* Ba$_{2}$OsInO$_{6}$ (barium osmium indium oxide) (#225): hybrid DFT (HSE06) (remark: not the ground state) largest on-site spin moment 2.153 Bohr magnetons
* pyrochlore neodymium hafnium oxide: DFT-PBE largest on-site spin moment 2.892 Bohr magnetons [expt.: ordered moment 0.62 μB (pyrochlore, powder, for Nd, 0.1 K, neutron diffraction)]
* KLiMnO$_{2}$ (potassium lithium manganese oxide) (#12): PBE+U largest on-site spin moment 4.460 Bohr magnetons
* double perovskite WCoBa2O6: PBE+U largest on-site spin moment 2.750 Bohr magnetons [expt.: ordered moment 2 μB (cubic double perovskite, rock-salt ordered, powder, for Co, 2 K, neutron diffraction)]
* CdNi$_{2}$Br$_{6}$ (cadmium nickel bromide), free-standing 2D crystal: DFT (LDA) largest on-site spin moment 1.311 Bohr magnetons
* Nb-V-Ir-Zn compound Nb$_{4}$V$_{2}$Ir$_{6}$Zn (#166): DFT-PBE largest on-site spin moment 0.000 Bohr magnetons
* PrBi$_{2}$O$_{4}$I (#123), at 16 GPa: PBE+U largest on-site spin moment 1.904 Bohr magnetons
* CoB$_{2}$SnO$_{6}$ (#148): DFT (r2SCAN) largest on-site spin moment 2.730 Bohr magnetons
* K$_{6}$MnCl$_{8}$ (potassium manganese chloride) (#225): PBE+U largest on-site spin moment 4.662 Bohr magnetons
* KMn$_{4}$SbO$_{7}$ (#36): PBE+U largest on-site spin moment 4.550 Bohr magnetons
* Ta-Nb-Fe compound TaNb$_{2}$Fe$_{9}$ (#186): DFT-PBE largest on-site spin moment 2.640 Bohr magnetons
* iron thiophosphate (#12), -2.4% biaxial strain in the (001) plane: rev-vdW-DF2 (remark: not the ground state) largest on-site spin moment 3.052 Bohr magnetons, ΔE vs. the undeformed cell 11.36 meV per atom, average in-plane stress (tensile positive) -4.018 GPa [expt.: unstrained FePS3 (monoclinic layered, C2/m): ordered moment 4.52 μB (single crystal, for Fe, 2 K, single-crystal neutron diffraction)]